{"compound": "W-Rh-Pt-Ni compound WRhPt3Ni", "space_group": "Cmcm", "method": "AM05", "N(E) within ~0.4 eV of E_F [states/eV per atom]": 1.090}
{"compound": "cesium potassium sodium telluride (CsKNa2Te2)", "space_group": "C2/m", "system": "point defect Pb_Na, substituted fraction x = 1/8", "method": "LDA", "total spin magnetic moment of the cell [μB]": 1, "largest local spin magnetic moment μ_spin [μB]": 0.178}
{"compound": "Pt-Cu compound PtCu4", "space_group": "I4/mmm", "system": "(110) facet, 3.9 Å thick", "method": "r2SCAN", "remark": "doubtful", "N(E) within ~0.2 eV of E_F [states/eV per atom]": 0.434}
{"compound": "RhCu2Al3", "space_group": "P-3m1", "method": "PBEsol", "bulk modulus K [GPa]": 159}
{"compound": "cerium copper silicide (CeCu2Si2)", "system": "(100) film, thickness of about 8 Å, with substitution of the outermost Ce by Y", "method": "HSE06", "work function Φ [eV]": 4.29}
{"compound": "Ni2CuAl4", "space_group": "R3m", "system": "(11-20) surface, 6.9 Å film", "method": "LDA", "remark": "doubtful: it includes the strain energy of another functional's geometry", "surface energy [J/m²]": 1.54}
{"compound": "Sc8C3O", "space_group": "R-3m", "method": "HSE06", "N(E) within ~0.4 eV of E_F [states/eV per atom]": 0.428}
{"compound": "CaPd3Au2", "space_group": "R-3m", "method": "SCAN+rVV10", "remark": "doubtful: it includes the strain energy of another functional's geometry", "formation energy from the elements [eV/atom]": -0.40}
{"compound": "Zn4SSe3(010) surface", "space_group": "Cm", "system": "9.8 Å thick", "method": "BEEF-vdW", "ionisation energy [eV]": 6.03}
{"compound": "strontium scandium copper telluride (SrScCuTe3)", "space_group": "P21/m", "system": "(010) facet, 10.5 Å thick", "method": "PBEsol", "electron affinity [eV]": 4.05}
{"compound": "Co-Ag-Cu compound Co2AgCu", "space_group": "I4/mmm", "system": "(100) facet, 3.6 Å thick", "method": "HISS", "N(E) within ~0.2 eV of E_F [states/eV per atom]": 0.261}
{"compound": "Ca-Mg-Co compound CaMg2Co9", "space_group": "C2/m", "system": "point defect Zn_Mg, substituted fraction x = 1/6", "method": "r2SCAN", "substitution energy E_sub [eV]": 0.29}
{"compound": "Nb-Ir-Zn compound Nb3Ir4Zn", "space_group": "P4/mmm", "system": "point defect Ga_Zn, substituted fraction x = 1/4", "method": "r2SCAN", "N(E) within ~0.4 eV of E_F [states/eV per atom]": 0.717}
{"compound": "Fe-Pt-Au compound FePt2Au3", "space_group": "Cm", "method": "PBEsol", "average volume per atom [Å³/atom]": 15.5}
{"compound": "AuZn", "space_group": "P213", "system": "neutral Au vacancy, 32-atom cell, Zn-rich", "method": "r2SCAN", "formation energy [eV]": 0.47}
{"compound": "Ta-Pt compound Ta4Pt", "space_group": "I4/m", "system": "point defect Pd_Pt, substituted fraction x = 1/5", "method": "LDA", "N(E) within ~0.4 eV of E_F [states/eV per atom]": 0.791}
{"compound": "MnNi2", "system": "(001) film, about 11 Å thick ({100} on the underlying cubic axes), with Fe for the outermost Mn", "method": "r2SCAN", "total magnetic moment per atom [μB/atom]": 1.56}
{"compound": "iridium germanide (IrGe4)", "space_group": "C2/c", "method": "mTASK", "N(E) within ~0.4 eV of E_F [states/eV per atom]": 0.264}
{"compound": "Ti-Fe-Pd compound Ti3Fe2Pd", "system": "(110) film, around 8 Å in thickness, indices relative to the ordered structure's axes, outermost Fe exchanged for Ru", "method": "HSE06", "calculated VBM–CBM gap [eV]": 0.00}
{"compound": "Ni3Cu", "space_group": "Imm2", "system": "(100) surface, 4.9 Å film", "method": "HSE06", "remark": "doubtful", "work function Φ [eV]": 4.11}
{"compound": "Ba2Pt6GeAs(11-20) surface", "space_group": "R-3m", "system": "6.7 Å thick", "method": "HSEsol", "remark": "doubtful: it includes the strain energy of another functional's geometry", "surface energy [J/m²]": 0.98}
{"compound": "PtTeSe4", "space_group": "C2/m", "system": "sheet, 2-layer", "method": "rVV10", "electron affinity [eV]": 5.01}
{"compound": "ytterbium manganese antimonide (YbMnSb2)", "space_group": "P4/nmm", "experiment": "YbMnSb2 (orthorhombic Pnma): ordered moment = 3.17 μB (single crystal, for Mn, single-crystal neutron diffraction)", "method": "BEEF-vdW", "remark": "doubtful: the pseudopotential, basis or grid may have caused an error; 4f moments left out", "largest local spin magnetic moment μ_spin [μB]": 3.595}
{"compound": "Mn6Ge2P", "space_group": "P-62m", "system": "(10-10) surface, 21.9 Å film", "method": "r2SCAN", "total magnetic moment per atom [μB/atom]": 2.06}